Task: estimate the DFT-PBE result for tetragonal palladium difluoride.
Answer: V/N 14.2 Å³ per atom
Experimentally, it has a volume of 13.87 Å³/atom (diffraction).

Q: What does DFT-PBEsol give for L12 ScIn3 (remark: doubtful)?
A: The Fermi velocity averaged over the Fermi surface is 5.945 10⁵ m/s.

Q: What does DFT (LDA) give for cubic dirubidium telluride (ε_[001] = -2%, uniaxial)?
A: The calculated band gap E_g is 1.81 eV.
Experiment gives unstrained Rb2Te (phase not stated) a band gap of 3.3 eV.

Q: What does DFT-PBE give for LiGa (Fd-3m) (-1% biaxial strain in the (001) plane)?
A: The lowest zone-centre optic mode frequency (negative when imaginary) is 165.1 cm^-1.

Q: What does DFT-PBEsol give for rutile tin(IV) oxide (P42/mnm)?
A: The single-crystal elastic constant C33 is 406.2 GPa, the single-crystal elastic constant C44 is 89.63 GPa and the ν_VRH is 0.301.
In experiments on it, the C33 is 449.6 GPa (single crystal), the C44 is 103.1 GPa (single crystal, 300 K) and the Poisson's ratio is 0.29 (single crystal, Voigt-Reuss-Hill average of ultrasonic elastic constants).

Q: What does BLYP+D3(BJ) give for hexagonal Na3Sb (P63/mmc)?
A: The V/N is 26.1 Å³ per atom.
In experiments on Na3Sb (P63/mmc), the volume is 29.48 Å³/atom (diffraction).

Task: estimate the DFT-PBE result for LaAuSn (P63mc).
Answer: formation energy from the elements -0.88 eV atom⁻¹

Q: What does PBEsol+SOC give for antifluorite disodium selenide (Fm-3m)?
A: The m_e* is 0.23 m₀.